{"compound": "GaN", "space_group": "P-6m2", "method": "LDA", "remark": "doubtful: it relaxed to a cell whose proportions differ from the given one's by over 8%", "electron band mass [m₀]": 0.14, "observed": "GaN (phase not stated): electron mass = 0.2 m_e (isotropic, conduction band minimum)"}
{"compound": "NaBiO2", "space_group": "R-3m", "method": "LDA", "computed direct gap Eg,dir [eV]": 1.490}
{"compound": "WMoS3Se", "space_group": "P3m1", "method": "PBE+D3(BJ)", "computed Eg [eV]": 0.74}
{"compound": "nickeline (nickel arsenide)", "method": "revTPSS", "average DOS within approximately ±0.2 eV of the Fermi level [states/eV per atom]": 0.576}
{"compound": "WSSe", "space_group": "P-3m1", "method": "RPBE", "computed Eg [eV]": 0.76, "observed": "WSSe (P3m1): optical gap = 1.84 eV (film, 1 layer, photoluminescence band centre)"}
{"compound": "rutile nickel fluoride", "space_group": "P42/mnm", "method": "CHGNet 0.3.0 (machine-learned potential)", "remark": "not the ground state", "elastic stiffness constant C44 [GPa]": 20.88, "VRH Poisson's ratio": 0.364, "polycrystalline longitudinal elastic wave velocity vl [km/s]": 4.699, "transverse acoustic velocity vT in polycrystalline form [km/s]": 2.171, "elastic Debye temperature θD [K]": 322.2, "observed": "C44 = 46.5 GPa (300 K, ultrasonic pulse superposition), Poisson's ratio = 0.331 (rutile, 300 K, Hill average from single-crystal elastic constants, ultrasonic pulse), longitudinal speed of sound = 6.147 km/s (rutile, 300 K, isotropic Hill average from single-crystal elastic constants, ultrasonic pulse), transverse speed of sound = 3.088 km/s (rutile, 300 K, isotropic Hill average from single-crystal elastic constants, ultrasonic pulse), Debye temperature = 459 K (single crystal, from elastic constants)"}
{"compound": "Sn6C5Ge", "space_group": "P3m1", "system": "under 2 GPa", "method": "LDA", "ΔV/V [%]": -1.650}
{"compound": "CaIn2", "space_group": "P63/mmc", "system": "(0001) in-plane biaxial strain of +2.4%, no out-of-plane cell relaxation", "method": "r2SCAN", "average DOS within approximately ±0.2 eV of the Fermi level [states/eV per atom]": 0.149, "average of the two in-plane principal stresses (tension taken as positive) [GPa]": 2.715}
{"compound": "SnPbSSe", "system": "sheet, +2.25% biaxial strain in its plane", "method": "HSE06@PBE", "computed Eg [eV]": 1.26}
{"compound": "NbP (niobium phosphide)", "space_group": "I41md", "system": "-1.5% (110) biaxial strain", "method": "PBEsol", "volume per atom [Å³ per atom]": 15.2}
{"compound": "InGaAl2O6", "space_group": "R3", "system": "uniaxially strained by -1.6% along [0001]", "method": "SevenNet-l3i5 (machine-learned potential)", "energy difference ΔE with respect to the unstrained lattice [meV atom⁻¹]": 2.213, "uniaxial stress (+ tensile, − compressive) [GPa]": -4.373}
{"compound": "ZnSiN2 (zinc silicon nitride)", "space_group": "R3m", "method": "SCAN", "computed Eg [eV]": 1.08}
{"compound": "CsTlBr3", "space_group": "Pm-3m", "method": "PBE", "volume per atom [Å³ per atom]": 40.4}
{"compound": "Pb2ZrTiO6 (PZT 50/50)", "space_group": "Pmm2", "method": "MACE-MPA-0 (machine-learned potential)", "volume per atom [Å³ per atom]": 14.7}
{"compound": "Ge3ZrHf2O9", "space_group": "P4/mmm", "method": "LDA", "volume per atom [Å³ per atom]": 13.2}
{"compound": "SnSSe", "system": "sheet, -2.4% uniaxial strain along a shortest lattice vector", "method": "GLLB-SC", "hole effective mass mh* harmonically averaged over directions [m₀]": 0.369}
{"compound": "Na2PdC2", "space_group": "P-3m1", "method": "PBEsol+SOC", "hole effective mass mh* harmonically averaged over directions [m₀]": 0.750}
{"compound": "β-lithium sulfate", "space_group": "P21/c", "system": "uniaxially strained by -3% along [010]", "method": "RPBE", "energy difference ΔE with respect to the unstrained lattice [meV atom⁻¹]": 1.885, "uniaxial stress (+ tensile, − compressive) [GPa]": -1.530}
{"compound": "SrTiO3 (strontium titanate)", "space_group": "Amm2", "system": "uniaxially strained by +1.5% along [001]", "method": "LDA", "computed direct gap Eg,dir [eV]": 2.200, "observed": "unstrained SrTiO3 (cubic perovskite, Pm-3m): smallest direct gap = 3.77 eV (single crystal, 300 K, spectroscopic ellipsometry)"}
{"compound": "In2O (indium suboxide)", "space_group": "Pn-3m", "method": "LDA", "softest optical mode frequency at q = 0 (negative if unstable) [cm^-1]": -94.09}
{"compound": "WC-type niobium nitride", "space_group": "P-6m2", "method": "PBE+rVV10L", "E_form [eV per atom]": -1.28, "observed": "NbN (phase not stated): formation enthalpy = -237.7 kJ/mol (298 K)"}
{"compound": "CsHgBr3", "space_group": "P63/mmc", "method": "PET-OMat-S+D3(BJ) (machine-learned potential)", "volume per atom [Å³ per atom]": 35.5, "observed": "CsHgBr3 (P32): volume = 37.04 Å³/atom (296 K, diffraction)"}
{"compound": "B4P2AsSb", "space_group": "Pmm2", "system": "uniaxially strained by +2% along [001]", "method": "MACE-MPA-0 (machine-learned potential)", "remark": "without LO-TO splitting", "top zone-centre optical mode [cm^-1]": 540}
{"compound": "rock-salt InN", "space_group": "Fm-3m", "system": "-0.8% uniaxial strain along [001]", "method": "PBE", "remark": "without LO-TO splitting", "top zone-centre optical mode [cm^-1]": 281, "observed": "InN (F-43m): highest zone-centre phonon = 457 cm⁻¹ (film, Raman scattering)"}